Within r²SCAN, orthorhombic Ba4ZnSi3 [No. 38] is found to have a ΔEf of -0.4 eV/atom.

Within r2SCAN+rVV10, trigonal PbSiTe3 [No. 162] is found to have a mass density of 6.36 g/cm3, a formation energy ΔEcp relative to the most competing phases of 45 meV per atom, a cohesion energy of 3.29 eV/atom and a N(EF) of 0.60 per eV per atom.

trigonal Y2Ir12Si7 [No. 147] was studied in r²SCAN, where its bulk modulus B0 equals 249 GPa.

tetragonal HoTiGe [No. 129] was studied in r²SCAN, where its bulk modulus B0 equals 95 GPa.

Within PBEsol, Tl2SnSb2Se6 [P-31m] is found to have a ΔEf of -0.3 eV/atom.

Within r²SCAN, orthorhombic TaFeB3 [No. 63] is found to have a bulk modulus B0 of 269 GPa.

Within the RPA on formation and cohesion (on r2SCAN's orbitals), cubic Ti3ZnO [No. 221] (remark: from hcp Ti) is found to have an ACFDT-RPA formation energy of -1.16 eV/atom.

trigonal Mn2Fe7 [No. 164] was studied in r²SCAN, where its magnetization M equals 2.9 μ_B/atom.

Cu2ZnSiSe3S [Cm] was studied in r²SCAN, where its ΔEf equals -0.5 eV/atom.

Within r²SCAN, FeCo4 [I4/m] is found to have a ΔEf of 0.0 eV/atom.

Within r²SCAN, triclinic Pr2Mo4O15 [No. 2] is found to have a G of 21 GPa and a Young modulus of 55 GPa.

orthorhombic KLi2As (001) [No. 59] was studied in r²SCAN, where its E_vac − E_VBM equals 2.0 eV.

monoclinic Ba2Ir3O8 [No. 12] was studied in r²SCAN, where its magnetization M equals 0.0 μ_B/atom.

orthorhombic YMgCo2Ni2 (031) [No. 44] was studied in r²SCAN, where its surface formation energy equals 1.8 J m⁻².

Within r²SCAN, diamond cubic Si [Fd-3m] is found to have a bulk modulus B0 of 97 GPa. Measurements on it find a bulk modulus of 99 GPa (experimental reference value).

Within HSE06, tetragonal TlGaSe2 [No. 140] is found to have a calculated energy band gap of 1.0 eV. When TlGaSe2 (C2/c) is measured, the band gap is 1.93 eV.

Within G0W0@r2SCAN, monoclinic ZnVAs2S6 [No. 5] (start: r²SCAN) is found to have a r2SCAN+G0W0 band gap of 0.99 eV, a smallest same-spin direct gap from G0W0 on top of r²SCAN of 1.09 eV, an exchange splitting of the conduction band minimum from G0W0 on top of r2SCAN of 0.00 eV and a VBM spin splitting from G0W0 with an r2SCAN starting point of 0.00 eV.

Within r2SCAN+U+rVV10, NdCu3Fe4O12 [Im-3] (remark: 4f moments left out) is found to have a maximum atomic magnetic moment μ_max of 3.90 Bohr magnetons, a spontaneous magnetization of 0.00 T and an energy of the lowest non-ferromagnetic order relative to the ferromagnetic state of -195 meV per magnetic atom.

orthorhombic TaGe [No. 62] was studied in r²SCAN, where its G equals 54 GPa and its Young modulus equals 147 GPa.

Eu2IrGa3 [P63/mmc] was studied in r2SCAN, quasi-harmonic to first order, where its mean linear thermal expansion coefficient at 300 K from r2SCAN equals 14.9 ×10⁻⁶ K⁻¹, its mean αL (r²SCAN, 300–1000 K) equals 15.2 ×10⁻⁶ K⁻¹, its average Grüneisen parameter at 300 K (r2SCAN) equals 1.64 and its αV BT (300 K, r²SCAN) equals 3.39 MPa/K.

Within r²SCAN, melilite-type Sr2CoGe2O7 is found to have a volume of 15 Å³/atom. Measurements on it find a volume of 14.81 Å³/atom (diffraction).

The (111) surface plane of C5A3 (Ca5Al6O14) was studied in r²SCAN, where its surface formation energy equals 1.3 J m⁻².

Within r2SCAN+rVV10, Cs2TeSe4 [C2/m] is found to have a magnetization M of 0.0 μ_B/atom.

Within r²SCAN, hexagonal Y5Ir3 [No. 193] is found to have a volume of 23 Å³/atom.

Within r²SCAN, the (11-21) surface of HfRhGa [P-62m] is found to have a surface formation energy of 1.7 J m⁻².

Within LDA against the same mixture relaxed again, cubic CeYRh4 [No. 216] (compare: mixture) is found to have an E(compound) − E(competing-phase mixture) in DFT-LDA of 16 meV per atom.

Within r²SCAN, trigonal TaMn3 (01-11) [No. 156] is found to have a surface formation energy of 2.4 J m⁻².

Within r²SCAN, monoclinic PbPr2Si2S8 [No. 9] is found to have a clamped-ion permittivity ε∞ computed with the r2SCAN functional of 5.81.

tetragonal Bi16O25 [No. 121] was studied in r2SCAN+rVV10, where its volume equals 16 Å³/atom.

Within r2SCAN+U, pyroxene-type FeGeO3 is found to have a ΔEf of -1.8 eV/atom.

Within r²SCAN, orthorhombic Nd2ThSi4 (100) [No. 71] is found to have a vacuum work function of 3.1 eV.

The (103) surface of Mn5Co3 [P4/mmm] was studied in r²SCAN, where its surface formation energy equals 2.2 J m⁻².